DFT results

When Na4Pt3Bi2 in No. 189 is calculated with DFT-r2SCAN, the bulk elastic modulus is 56 GPa.
When Ba3Mg4Ir4 in No. 139 is calculated with r2SCAN+rVV10, the bulk elastic modulus is 56 GPa.
When CaZrSb2 in No. 164 is calculated with DFT-r2SCAN, the bulk elastic modulus is 58 GPa.
When Sr2Sb2O7 in No. 227 is calculated with r2SCAN+rVV10, the bulk elastic modulus is 152 GPa.
When NiPt6Zn2 in No. 38 is calculated with DFT-r2SCAN, the bulk elastic modulus is 229 GPa.
When MnSi2 in No. 70 is calculated with DFT-r2SCAN, the bulk elastic modulus is 169 GPa.
When CsKNaBP2 in No. 129 is calculated with DFT-r2SCAN, the bulk elastic modulus is 21 GPa.
When La2SnO in No. 62 is calculated with DFT-r2SCAN, the bulk elastic modulus is 44 GPa.
When CuZr2N2Se2 in P2/m is calculated with DFT-PBEsol, the bulk elastic modulus is 110 GPa.
When CaTiO3 in R-3 is calculated with DFT-r2SCAN, the bulk elastic modulus is 150 GPa. When CaTiO3 (perovskite, Pnma) is measured, the bulk modulus is 177 GPa (adiabatic aggregate value).
We ran DFT-r2SCAN on Li9WN5 in No. 82 and found that its bulk elastic modulus is 72 GPa.
When Ti16N21 in C2/m is calculated with DFT-r2SCAN, the bulk elastic modulus is 226 GPa.
We ran r2SCAN+rVV10 on GeSi8C9 in No. 119 and found that its bulk elastic modulus is 225 GPa.
We ran DFT-r2SCAN on Y4Mg3S9 in No. 141 and found that its bulk elastic modulus is 65 GPa.
When NiRu3Al4 in P4/mmm is calculated with DFT-r2SCAN, the bulk elastic modulus is 208 GPa.
We ran r2SCAN+rVV10 on InHf3S6 in Cm and found that its bulk elastic modulus is 32 GPa.
When Mg3TeSe2 in No. 164 is calculated with DFT-r2SCAN, the bulk elastic modulus is 60 GPa.
When Sb2Se3 in P-3c1 is calculated with r2SCAN+D4, the bulk elastic modulus is 29 GPa. Experimentally, Sb2Se3 (Pnma) has a bulk modulus of 32.7 GPa (powder, pressure-volume equation of state).
We ran DFT-r2SCAN on TaZnAl2 in P4/mmm and found that its bulk elastic modulus is 131 GPa.
We ran DFT-r2SCAN on Ti8Ru13Ge7 in No. 129 and found that its bulk elastic modulus is 229 GPa.
We ran r2SCAN+rVV10 on ordered Mg0.25Hg0.5Cd0.25Te in No. 121 and found that its bulk elastic modulus is 42 GPa.
We ran DFT-r2SCAN on BaSr3Ge2 in P21/m and found that its bulk elastic modulus is 29 GPa.
When K2Cu2ThS4 in No. 12 is calculated with DFT-r2SCAN, the bulk elastic modulus is 41 GPa.
When LiIr2Sn2Ge2 in R-3m is calculated with DFT-r2SCAN, the bulk elastic modulus is 136 GPa.